Computed values

Zn2V2O7 (zinc pyrovanadate) in #2 by DFT (r2SCAN) -> cell volume per atom 12.3 Å³/atom; vs expt.: Zn2V2O7 (C2/m): volume 12.71 Å³/atom (diffraction)
Co2PtSi4 (cobalt platinum silicide) in #166 by DFT (r2SCAN) -> cell volume per atom 13.3 Å³/atom
Na5SbS4Br2 in Amm2 by r2SCAN+rVV10 -> cell volume per atom 26.6 Å³/atom
K2HgGeSe4 in I-42m by r2SCAN+rVV10 -> cell volume per atom 27.1 Å³/atom
VCr2Ir3 intermetallic in #65 by DFT (r2SCAN) -> cell volume per atom 13.6 Å³/atom
Ag2In3Sn4 intermetallic in #12 by DFT (r2SCAN) -> cell volume per atom 25.2 Å³/atom
LiSb3O8 in #14 by DFT (r2SCAN) -> cell volume per atom 11.3 Å³/atom; vs expt.: volume 11.20 Å³/atom (diffraction)
Cs5PaO6 (cesium protactinium oxide) in #12 by r2SCAN+rVV10 -> cell volume per atom 23.7 Å³/atom
NaLuCu2P2 (sodium lutetium copper phosphide) in #164 by DFT (r2SCAN) -> cell volume per atom 17.4 Å³/atom
Y6AgIn5 intermetallic in #65 by DFT (r2SCAN) -> cell volume per atom 26.1 Å³/atom
Ca2RhIr3P4 (calcium rhodium iridium phosphide) in #115 by DFT (r2SCAN) -> cell volume per atom 16.1 Å³/atom
CsCmPo2 in #166 by r2SCAN+rVV10 -> cell volume per atom 42.8 Å³/atom